{"formula": "PdNiF6", "sg": "R-3", "case": "spins parallel", "xc": "LDA", "magnetic moment [Bohr magnetons per atom]": 0.25, "measured": "PdNiF6 (LiSbF6 type, R-3): saturation moment per atom = 0.177 μB (4.2 K, magnetization vs 1/H)"}
{"formula": "Bi₃SnGaZn", "sg": "Imm2", "case": "in the unit cell of ZnGaSnSb₃", "xc": "optB86b-vdW", "calculated VBM–CBM gap [eV]": 0.00}
{"formula": "In₃NP₂", "sg": "P3m1", "xc": "r²SCAN", "single-crystal elastic constant C44 [GPa]": 30.59, "Poisson's ratio (Hill)": 0.311, "empirical-model Hv [GPa]": 5.200, "polycrystalline longitudinal sound velocity [km s⁻¹]": 4.889, "shear sound speed (polycrystalline) [km s⁻¹]": 2.562, "θ_D from the mean sound velocity [K]": 303.7}
{"formula": "SnLa₂SrO₆", "sg": "R3", "case": "+1% (0001) biaxial strain", "xc": "HSE06", "remark": "doubtful", "directionally averaged hole effective mass (harmonic mean) [m₀]": 1.603}
{"formula": "WSi7C8", "sg": "P3m1", "xc": "r²SCAN", "volume [Å³ per atom]": 10.7}
{"formula": "In₆AgCuNi₄", "sg": "P2/m", "case": "[100] axis strained uniaxially by +0.8%", "xc": "PET-MAD-S 1.6 (machine-learned potential)", "E(ε) − E(0) [meV per atom]": 0.425, "axial stress under uniaxial loading (tensile positive) [GPa]": 0.927}
{"formula": "Sn3SeTe2", "sg": "C2/c", "xc": "PBEsol", "volume [Å³ per atom]": 29.5}
{"formula": "ordered PbS₀.₂₅Se₀.₇₅", "sg": "Cmmm", "xc": "r²SCAN", "density [g/cm³]": 7.922, "mean NN distance [angstrom]": 3.044, "a-axis lattice constant [angstrom]": 8.667, "cell length b [angstrom]": 12.26, "unit-cell parameter c [angstrom]": 4.333, "Pb-site bond length averaged over the 6 nearest neighbours [angstrom]": 3.064}
{"formula": "RhLiRbF₆", "sg": "P312", "xc": "AM05", "bulk modulus B_0 [GPa]": 22}
{"formula": "ScInAl2O6", "sg": "Cm", "xc": "r²SCAN", "electron band mass [m₀]": 0.38}
{"formula": "α-AgSbS₂", "sg": "C2/c", "xc": "r²SCAN", "directionally averaged hole effective mass (harmonic mean) [m₀]": 1.135}
{"formula": "ordered PbSe₀.₇₅Te₀.₂₅", "case": "nanosheet", "xc": "HSEsol", "calculated lowest direct band-gap energy E_dir [eV]": 1.533}
{"formula": "Pd2Ge", "sg": "I4/mmm", "xc": "r²SCAN", "bulk modulus B_0 [GPa]": 153}
{"formula": "Mo₂NbZrSi₂", "sg": "Pmn2₁", "xc": "PET-MAD-S 1.6 (machine-learned potential)", "remark": "without LO-TO splitting", "top zone-centre optical mode [cm^-1]": 391}
{"formula": "RhCr₂Ta₃", "sg": "P4/mmm", "xc": "r²SCAN", "E_form [eV/atom]": -0.14}
{"formula": "SnSSe", "sg": "P6₃mc", "case": "+3% (0001) biaxial strain", "xc": "r²SCAN+D3(BJ)", "remark": "doubtful: two programs disagree under rev-vdW-DF2", "strain along the (0001) plane normal [%]": -2.279}
{"formula": "Bi₂UO₆", "sg": "P3̄m1", "case": "(0001) biaxial strain, ε_∥ = +3%, ε_⊥ = 0", "xc": "r²SCAN", "electron band mass [m₀]": 3.84}
{"formula": "C₂H₉N₄O₄P", "sg": "Cc", "xc": "HSE06+D3", "volume [Å³ per atom]": 8.9, "measured": "volume = 9.31 Å³/atom (293 K, diffraction)"}
{"formula": "W₃C", "sg": "Pnma", "xc": "r²SCAN", "density [g/cm³]": 18.00, "mean NN distance [angstrom]": 2.172, "a-axis lattice constant [angstrom]": 5.548, "cell length b [angstrom]": 7.538, "unit-cell parameter c [angstrom]": 4.972, "W-site bond length averaged over the 2 nearest neighbours [angstrom]": 2.202}
{"formula": "ordered Sc₀.₇₅In₀.₂₅N", "sg": "Pm3̄m", "xc": "LDA", "volume [Å³ per atom]": 11.3}
{"formula": "Lu₂O", "sg": "P3̄m1", "xc": "r²SCAN", "density [g/cm³]": 10.93, "mean NN distance [angstrom]": 2.392, "a-axis lattice constant [angstrom]": 3.407, "unit-cell parameter c [angstrom]": 5.532, "Lu-site bond length averaged over the 3 nearest neighbours [angstrom]": 2.392}
{"formula": "RhScGe", "sg": "P6̄2m", "xc": "WC", "calculated VBM–CBM gap [eV]": 0.00}
{"formula": "C₆NH₆Br₃", "sg": "P2₁/m", "case": "-1% (001) biaxial strain", "xc": "HSE06@PBE", "calculated lowest direct band-gap energy E_dir [eV]": 4.471}
{"formula": "Sn₅Ba₃", "sg": "Cmcm", "xc": "r²SCAN", "volume [Å³ per atom]": 35.5, "measured": "volume = 34.51 Å³/atom (diffraction)"}